GeBr4 [I-42m], at 4.5 GPa by MACE-MPA-0+D3(BJ) (machine-learned potential) => volume 27.8 Å³/atom; vs experiment: GeBr4 (P21/c) at ambient pressure: volume = 34.68 Å³/atom (93 K, diffraction)
Sn3CGe2 [P-4m2] by MACE-MPA-0 (machine-learned potential) => volume 24.3 Å³/atom
Hg3Be4S3Te4 [R3m] by PBEsol => volume 23.3 Å³/atom
Mo3Co4Ni5 [P4/mmm], -2.25% uniaxial strain along [110] by r2SCAN => volume 11.4 Å³/atom
inverse Heusler Fe2CoGe by r2SCAN => volume 11.6 Å³/atom
MgMnCoPt [P-42m], +1% biaxial strain in the (100) plane by PBEsol => volume 13.4 Å³/atom
SnGe3Te4 [Pmmm], at 1 GPa by r2SCAN => volume 27.5 Å³/atom
NbW2Ge2Si4 [Fmm2], -0.75% uniaxial strain along [010] by PBEsol => volume 14.1 Å³/atom
LiLuO2 [I4_1/amd], +0.75% biaxial strain in the (110) plane by HSE06 => volume 12.2 Å³/atom
Mg2Zn5S4Se3 [R3m] by PET-MAD-S 1.6 (machine-learned potential) => volume 21.8 Å³/atom
Ru3CoCu6Al2 [Cm] by r2SCAN => volume 12.4 Å³/atom
Al2B4As3PSb2 [Cm], +3% uniaxial strain along [010] by HSE06 => volume 18.1 Å³/atom
Ti2Sn [P6_3/mmc], -1.2% biaxial strain in the (10-10) plane by PET-OMat-S (machine-learned potential) => volume 18.1 Å³/atom; vs experiment: unstrained Ti2Sn (P63/mmc): volume = 17.81 Å³/atom (diffraction)
Gd3SnO [Pm-3m] by PBEsol => volume 21.6 Å³/atom
ZrTaNb [P3m1], -2.4% biaxial strain in the (0001) plane by WC => volume 18.5 Å³/atom
gray As [R-3m], +1.5% uniaxial strain along [11-20] by r2SCAN+rVV10 => volume 21.9 Å³/atom; vs experiment: unstrained As (R-3m): volume = 21.52 Å³/atom (299 K, diffraction)
MgNi2B2 [I4/mmm] by r2SCAN => volume 9.8 Å³/atom
Sb2AsS2 [C2/m], +2.25% biaxial strain in the (001) plane by HSE06+D3 => volume 24.8 Å³/atom; vs experiment: unstrained Sb2AsS2 (C2/m): volume = 24.04 Å³/atom (diffraction)
In3Ga2As5 [C2], +1.2% biaxial strain in the (100) plane by PET-OMat-S (machine-learned potential) => volume 27.5 Å³/atom
Co2PtCu8 [C2/m] by PBEsol => volume 11.6 Å³/atom
Ti2InAl [P4/mmm], +1.6% biaxial strain in the (100) plane by LDA => volume 16.9 Å³/atom
Pb4GeS2Se3 [R-3m], -1% biaxial strain in the (11-20) plane by HSE06 => volume 26.4 Å³/atom
ZnAl2SnN4 [Pm] by PET-MAD-S 1.6 (machine-learned potential) => volume 11.9 Å³/atom
Pd2TeSe6 [P-31m] by AM05 => volume 20.9 Å³/atom